r²SCAN gives ZrTiPd2Cu2Al2 (space group #115) a cell length a of 4.370 angstrom, a lattice parameter c of 6.301 angstrom, a volumetric mass density of 7.355 g/cm^3, a ⟨d_NN⟩ of 2.660 angstrom, a smallest first-neighbour distance of aluminum of 2.626 angstrom and a longest center-to-vertex distance in the Al coordination polyhedron of 3.150 angstrom.
HSE06+D3 gives AuH4WNTe4 (space group I-4) a computed bandgap energy of 1.0 eV.
PET-OMat-S (machine-learned potential) gives SrB6 (space group #221) (uniaxially strained by -0.75% along [110]) an E(ε) − E(0) of 0.413 meV atom⁻¹ and a uniaxial stress (tension positive) of -1.700 GPa.
HSEsol gives NbCoNiCu (space group #47) a bulk modulus K of 230 GPa.
MS2 predicts that Mg2MnSe3 (space group #44) (external pressure of 1 GPa) has a maximum site-projected spin moment of 4.250 μB.
PET-MAD-S 1.6 (machine-learned potential) predicts that ZnAl2SnN4 (space group Pm) has an atomic volume of 12 Å3/atom.
r²SCAN gives MnOs6Al5 (space group #65) a total magnetic moment per atom of 0.2 μ_B/atom.
MACE-MPA-0 (machine-learned potential) gives Co4PdCu (space group #8) an atomic volume of 12 Å3/atom.
r²SCAN gives Hf4TeSe3 (space group #1) an energy relative to the C2 ordering of -7.080 meV atom⁻¹.
HSE gives PtZn2Al (space group #194) (remark: doubtful: it includes the strain energy of another functional's geometry) an E_f of -0.7 eV per atom.
HSE gives Pb2Zn2SeTe3 (space group #156) a computed bandgap energy of 1.1 eV.
MACE-MPA-0 (machine-learned potential) gives RuNi6Ag3 (space group P3m1) a lowest zone-center optical phonon frequency (negative if imaginary) of 25.81 cm⁻¹.
HSE gives Fe2AlB2 MAB phase (uniaxially strained by +3.6% along [100]) a computed bandgap energy of 0.0 eV. When unstrained Fe2AlB2 (Cmmm) is measured, the band gap is 0 eV (metallic, no gap).
HSE06+D3 predicts that PS3F (space group #7) has a CBM effective mass of 1.66 m_0.
HSE predicts that Ga2B3N5 (space group #8) ((010)-plane biaxial strain: -1.5%) has a computed bandgap energy of 4.4 eV.
CHGNet 0.3.0 (machine-learned potential) predicts that CrGeAl2 (space group I4/mmm) (at 15 GPa) has an atomic volume of 13 Å3/atom.
PET-OMAD-S (machine-learned potential) predicts that Cu5AuAg2In6Sn2 (space group Fmm2) (+1.2% biaxial strain in the (010) plane) has an atomic volume of 19 Å3/atom.
HLE17 predicts that BeZnPb2As4 (space group #121) has a reflectance (589 nm) of 42.12 %, a refractive index at 589 nm of 3.043, an Im(ñ) at 589 nm of 2.164, a refractive index at 193 nm of 1.109 and an Im(ñ) at 193 nm of 2.189.
MACE-MPA-0 (machine-learned potential) gives NiAgRu3 (space group #8) an E_f of 0.3 eV per atom.
GGA-PBEsol predicts that MgY2Ni4Si3 (space group #115) ((110) in-plane biaxial strain of +1.5%, no out-of-plane cell relaxation) has an average DOS within approximately ±0.2 eV of the Fermi level of 0.682 states/eV per atom, an E(ε) − E(0) of 5.884 meV atom⁻¹ and a mean in-plane stress σ_∥ (positive = tensile) of 4.096 GPa.
HISS gives La2Fe2SiGe3 (space group P-1) a computed bandgap energy of 0.0 eV.
PBEsol+DMFT predicts that TaNbS4 (space group P-3m1) has a computed bandgap energy of 0.0 eV.
GGA-PBEsol predicts that LaLu5IrSe2 (space group #38) has an E_f of -0.9 eV per atom.
PET-OMat-S (machine-learned potential) predicts that YS (space group P63/mmc) (started as wurtzite) has an atomic volume of 26 Å3/atom. In experiments on YS (Fm-3m), the volume is 20.65 Å³/atom (diffraction).
MN12-SX gives GeTe2 (space group #205) (keeping the PbTe2 lattice) a computed minimum vertical band gap of 1.221 eV.
r²SCAN gives Al5GaP5As (space group #25) (+4.5% [001]/[010] shear strain) a hole effective mass m_h* harmonically averaged over directions of 0.340 m_0, an E(ε) − E(0) of 8.677 meV atom⁻¹ and a σ_shear of 2.959 GPa.
r²SCAN gives BaSr2Sc2O6 (space group #139) an E_f of -3.3 eV per atom.
r²SCAN predicts that half-Heusler HfNiSn (space group #216) has a bulk modulus K of 139 GPa.
RPA@r²SCAN gives BaRh3Ni2 (space group #191) (remark: doubtful: it includes the strain energy of another functional's geometry) an E_f of 0.0 eV per atom.
r²SCAN predicts that Ti3CrC4 (space group #166) (remark: doubtful: it includes the strain energy of another functional's geometry) has an E_f of -0.7 eV per atom.
HSE gives a two-dimensional (2D) nanosheet of HfZrTi2Se8 (+1% in-plane uniaxial strain perpendicular to the shortest lattice vector) an ionization energy of 5.8 eV.
GGA-PBEsol gives RuCo6 (space group #12) a smallest first-neighbour distance of cobalt of 2.417 angstrom and a longest center-to-vertex distance in the Co coordination polyhedron of 2.536 angstrom.